First-principles data

Within PBEsol, CuY2Si3 (Imm2, no. 44) is found to have a density of 4.96 g/cm³ and a states at Fermi level of 0.36 per eV per atom.
AgLaBaBr6 (P-6, no. 174) was studied in HSE06, where its calculated band gap equals 4.42 eV.
Within HSE06+D3, 4H-CdI2 (P63mc) is found to have a formation energy of -0.68 eV/atom. In the lab, CdI2 (CdI2 type, P-3m1) shows a formation enthalpy of -204 kJ/mol.
Within the Bethe-Salpeter equation (on r²SCAN's bands), NH4Cl phase III is found to have a binding energy of the lowest singlet exciton by the Bethe-Salpeter equation of 0.754 eV, a height of the first bright exciton above the lowest singlet of 0.000 meV, a total oscillator strength of the first bright exciton of 9.84 per nm³ and a height of the lowest singlet exciton above the lowest triplet of 118.7 meV.
Within r²SCAN+rVV10, kotulskite (PdTe) is found to have a net magnetic moment of 0.00 μB/atom.
Within r²SCAN, PdHf (Cmcm, no. 63) is found to have a net magnetic moment of 0.00 μB/atom.
AlGaY3Si4 (P3m1, no. 156) was studied in PBEsol, where its formation energy equals -0.66 eV/atom.
TmNiPdSn (F-43m) was studied in a learned potential, at 300 K with vibrations, on a structure that the potential relaxed and DFT didn't, where its volume at 300 K with vibrations by a learned potential equals 17.66 Å³ per atom.
Within HSE06, Na2Zn2AsP (P-6m2) is found to have a calculated least direct gap of 1.40 eV and a density of 3.69 g/cm³.
NH4ClO3 (R3m) was studied in r²SCAN+D4, where its volume equals 9.4 Å³/atom.
kesterite ZnAg2GeS4 (I-4, no. 82) was studied in r²SCAN, where its mean mass of the heavier carrier equals 1.11 mₑ.
Within the Bethe-Salpeter equation (on r²SCAN's bands), MgCs2H4 (I4/mmm, no. 139) is found to have a binding energy of the lowest singlet exciton by the Bethe-Salpeter equation of 0.513 eV, a height of the first bright exciton above the lowest singlet of 122 meV, a separation of the lowest singlet from the first that isn't dark of 122 meV, a total oscillator strength of the first bright exciton of 1.37 per nm³, a best-polarised oscillator strength of the first bright exciton of 4.1 per nm³ and a height of the lowest singlet exciton above the lowest triplet of 170.9 meV.
ZrHfSr2O6 (I4/m, no. 87) was studied in r²SCAN, where its electronic permittivity equals 4.17, its lowest optical vibration at Γ equals -79 cm⁻¹ and its highest vibration at Γ, with the longitudinal shift equals 819 cm⁻¹.
Within r²SCAN+rVV10, In3Pb (Pm-3m) is found to have a density of 8.46 g/cm³, a cohesive energy of 2.74 eV/atom and a states at Fermi level of 0.435 per eV per atom.
Cd2MgCa (Fm-3m, no. 225) was studied in PBEsol, where its resistivity at 300 K of a square wire 8 nm wide equals 24.7 μΩ cm.
K2Sn2O3 (I213) was studied in r²SCAN+rVV10, averaged at 300 K, where its mean hole mass equals 0.25 mₑ.
Li2BiSe2Br (R3m) was studied in r²SCAN, where its volume equals 26.2 Å³/atom.
Within r²SCAN, Sn4Er4CaTe11 (P-1, no. 2) is found to have a volume of 34.1 Å³/atom.
Within r²SCAN, from the optical spectrum, IrRh3Ba2 (R-3m, no. 166) is found to have a plasma energy of the free electrons of 3.98 eV.
Within the Bethe-Salpeter equation (on r²SCAN's bands), Na3HO (Pm-3m, no. 221) is found to have a binding energy of the lowest singlet exciton by the Bethe-Salpeter equation of 0.844 eV, a height of the first bright exciton above the lowest singlet of 0.000 meV, a total oscillator strength of the first bright exciton of 8.04 per nm³, a best-polarised oscillator strength of the first bright exciton of 8.0 per nm³ and a height of the lowest singlet exciton above the lowest triplet of 196.9 meV.
elpasolite BiNaCs2Cl6 was studied in r²SCAN, of the electrons alone, at long wavelengths, where its refractive index equals 1.722 and its birefringence equals 0.000.
Mo3Nb (Fm-3m, no. 225) was studied in r²SCAN, where its formation energy equals -0.09 eV/atom.
Rb2NiS2 (Immm) was studied in r²SCAN+rVV10, where its volume equals 24.3 Å³/atom.
Fe4AlB4 (Immm) was studied in PBEsol, at 300 K with vibrations, where its volume at 300 K with vibrations by PBEsol equals 8.46 Å³ per atom.
Within r²SCAN, static, by perturbation theory, BaSi6ON8 (Imm2, no. 44) is found to have a static d for like polarisations in the best direction of 1.43 pm/V and a powder's static d of 0.82 pm/V.
Within r²SCAN+D4, SbSI (C2/m, no. 12) is found to have a density of 5.02 g/cm³. Measurements on SbSI (phase not stated) find a density of 5250 kg/m³ (273 K).
Ba2BrCl3 (Pn-3m) was studied in HSE06, where its calculated least direct gap equals 6.50 eV.
Within PBEsol, Pt2CdZn (P4/mmm) is found to have a phonon-limited resistivity at 300 K along the best direction of 3.41 μΩ cm, a ratio of the highest to the lowest resistivity by direction of 1.70, a phonon-limited resistivity at 77 K by Ziman's formula of 0.95 μΩ cm, a rise of the phonon-limited resistivity with temperature at 300 K of 0.35 % per K, a Drude lifetime of the electrons at 300 K of 24.4 fs and a plasma energy in PBEsol of 6.53 eV.
Tl3Na (Pm-3m, no. 221) was studied in r²SCAN, where its density equals 9.44 g/cm³, its energy above competing phases equals 8 meV/atom, its cohesive energy equals 1.92 eV/atom and its states at Fermi level equals 0.56 per eV per atom.
UN (R-3m, no. 166) was studied in r²SCAN, where its largest atomic moment equals 1.55 μB, its magnetisation equals 0.00 T, its size of the spin polarisation at Fermi level equals 0.0 % and its lead of parallel spins over the best other order equals -16 meV per magnetic atom. Measurements on UN (rocksalt, Fm-3m) find an ordered moment of 0.75 μB (for U, neutron diffraction).
PtZnTeO6 (P321, no. 150) was studied in r²SCAN, where its formation energy equals -1.07 eV/atom.
1T-TaS2 (P-3m1) was studied in r²SCAN+rVV10, where its net magnetic moment equals 0.00 μB/atom.